DFT results

| compound | symmetry | case | experiment | method | remark | volume per atom [Å^3/atom] |
|---|---|---|---|---|---|---|
| HfSnSe₂Te₂ | P3̄m1, no. 164 | -1.2% uniaxial strain along [0001] | - | r2SCAN+D3(BJ) | - | 28.1 |
| MgCd₂ZnSe₄ | R3m, no. 160 | - | - | PBEsol | - | 26.1 |
| CsLuScF₇ | Amm2, no. 38 | - | - | SevenNet-0 (machine-learned potential) | - | 16.3 |
| Mg₂Cd₂SeS₃ | P1, no. 1 | - | - | r2SCAN | - | 23.9 |
| Cd₅Se₃Te₂ | Imm2, no. 44 | - | - | r2SCAN | doubtful: two programs disagree under PBEsol | 31.3 |
| RhCuTe₄ | P2/m, no. 10 | -1.6% uniaxial strain along [100] | - | PBEsol | - | 23.5 |
| vanadium disilicide | Fddd, no. 70 | -0.5% biaxial strain in the (100) plane | unstrained VSi2 (P6422): volume 12.82 Å³/atom (diffraction) | AM05 | - | 12.3 |
| GeIBr | C2/m, no. 12 | - | - | vdW-DF2 | - | 37.5 |